Computed values

Au2BrCl3 [P-1, No. 2] / r²SCAN+rVV10 / bulk modulus B: 15 GPa
Fe3VSi2 [C2/m, No. 12] / r²SCAN / bulk modulus B: 231 GPa
Sc3MgC4 [Immm] / r²SCAN / bulk modulus B: 146 GPa
Cr2IrB2 [Pnnm] / r²SCAN / bulk modulus B: 216 GPa
GaHf3N [Cmcm, No. 63] / r²SCAN / bulk modulus B: 170 GPa
As2Te2Se [R-3m, No. 166] / r²SCAN / bulk modulus B: 25 GPa
NaCe(SO4)2·H2O [P32, No. 145] / r²SCAN+U / bulk modulus B: 53 GPa
TaTi5C6 [C2/m, No. 12] / r²SCAN / bulk modulus B: 276 GPa
BiMnVO5 [P-1] / r²SCAN+U / bulk modulus B: 54 GPa
In2Sr3O5F2 [I4/mmm, No. 139] / r²SCAN / bulk modulus B: 110 GPa
Ti2TaMo2 [R-3m] / r²SCAN+rVV10 / bulk modulus B: 188 GPa
Cr2Li4Si3O10 [C2/c, No. 15] / r²SCAN+U / bulk modulus B: 80 GPa
Na4KCl5 [C2/m, No. 12] / r²SCAN+rVV10 / bulk modulus B: 27 GPa
Mg2Si5N8 [Cc] / r²SCAN+rVV10 / bulk modulus B: 166 GPa
antiperovskite ZnCo3N / r²SCAN / bulk modulus B: 218 GPa
RhSc3O6 [R-3, No. 148] / r²SCAN / bulk modulus B: 194 GPa
Magnéli phase V9O17 / r²SCAN+U / bulk modulus B: 214 GPa
CdAl4P4Se [R3m] / r²SCAN / bulk modulus B: 82 GPa
α-quartz SiO2 [P3121, No. 152] / r²SCAN / bulk modulus B: 38 GPa; vs experiment: bulk modulus 36.5 GPa (quartz)
VMn2B4 [Immm] / r²SCAN / bulk modulus B: 256 GPa
AlGa2InO6 [C2/c, No. 15] / r²SCAN / bulk modulus B: 182 GPa
VGdO4 [I41/amd, No. 141] / r²SCAN+U / bulk modulus B: 134 GPa; vs experiment: bulk modulus 114.6 GPa (powder, ultrasonic measurements)
In3YN4 [Cm, No. 8] / r²SCAN / bulk modulus B: 131 GPa
PrKSiS4 [P21, No. 4] / r²SCAN / bulk modulus B: 24 GPa
calcium ferrite-type Al2CaO4 / r²SCAN+rVV10 / bulk modulus B: 209 GPa
Cd2CaP2 [P-3m1, No. 164] / r²SCAN+rVV10 / bulk modulus B: 65 GPa
NiCoMg [Amm2, No. 38] / r²SCAN / bulk modulus B: 128 GPa
cubic BaSnO3 [Pm-3m] / r²SCAN / bulk modulus B: 159 GPa; vs experiment: bulk modulus 178 GPa (cubic perovskite, powder, high-pressure x-ray diffraction)
Ca3Al3SbSi2O14 [P321] / r²SCAN / bulk modulus B: 118 GPa
TaW3 [Immm] / r²SCAN / bulk modulus B: 290 GPa
Au3BaSb [Cmcm, No. 63] / r²SCAN / bulk modulus B: 69 GPa
NaCl-type SiTe / r²SCAN+rVV10 / bulk modulus B: 57 GPa